At the r2SCAN+rVV10 level, Ge3PdPt5 (Amm2, No. 38) shows a density of states N(E) averaged over approximately E_F ± 0.4 eV of 0.225 states/eV per atom.
At the PBEsol level, AlLa2Sn (Amm2, No. 38) shows a transverse elastic wave velocity in the polycrystal of 2.093 km/s and a Θ_D (elastic) of 224.5 K.
According to r2SCAN+D3(BJ), ordered W0.5Mo0.5S2 (P-6m2, No. 187) (uniaxial strain ∥ [11-20]: -3%, transverse dimensions constant) (remark: without LO-TO splitting) has a top zone-centre optical mode of 481 cm^-1.
Measurements on Mg0.25Zn0.75S (alloy, P63mc) find a band gap of 3.95 eV (film, 300 K, optical transmission). At the evGW0@PBEsol level, ordered Mg0.25Zn0.75S (P-43m, No. 215) (-1.5% equibiaxial strain in (001)) shows a theoretical smallest direct gap of 3.737 eV.
According to HSE06, AlCoSi (P21/m, No. 11) (6 GPa) (remark: without LO-TO splitting) has a top zone-centre optical mode of 488 cm^-1.
According to HSE06, Bi2O7Sr2 (Imma, No. 74) has a theoretical smallest direct gap of 1.797 eV.
At the PET-OMat-S (machine-learned potential) level, AgLu2Sn (Fm-3m, No. 225) shows a lowest optical-branch frequency at the BZ center (negative for an imaginary mode) of 70.44 cm^-1.
At the optB88-vdW level, GePb2Te3 (P-3m1, No. 164) (6 GPa) shows a cell volume per atom of 29.2 Å^3/atom.
According to PBEsol, BiYZr (I4/mmm, No. 139) (keeping the ScZrBi lattice) has a lowest optical-branch frequency at the BZ center (negative for an imaginary mode) of 66.49 cm^-1.
At the r2SCAN+D4 level, AsMgPSi (Cc, No. 9) shows a hole effective mass m_h* harmonically averaged over directions of 0.320 m_e.
At the LDA level, RbNa2YCl6 (R3) shows a cell volume per atom of 26.3 Å^3/atom.
At the HISS level, BaBi2HfO8 (C2/m, No. 12) shows a theoretical smallest direct gap of 2.771 eV.
According to PBEsol, AgAl3Cu2Sc2Zr (Amm2, No. 38) has a Θ_D (elastic) of 391.4 K.
At the r2SCAN level, Ta5W (P4/mmm, No. 123) (remark: without LO-TO splitting) shows a top zone-centre optical mode of 177 cm^-1.
At the mBJ level, AsO8SbScY (I-4m2, No. 119) (remark: doubtful) shows a hole effective mass m_h* harmonically averaged over directions of 4.308 m_e.
At the HSE06 level, Ga2LuZn (P4/mmm, No. 123) shows a density of states N(E) averaged over approximately E_F ± 0.2 eV of 0.212 states/eV per atom, a mean Fermi speed of 11.22 10⁵ m/s, a Hill-averaged shear modulus G_H of 57.93 GPa, a Young's modulus (Voigt–Reuss–Hill average) of 138.6 GPa, a single-crystal elastic constant C11 of 141.4 GPa and a single-crystal elastic constant C12 of 40.84 GPa.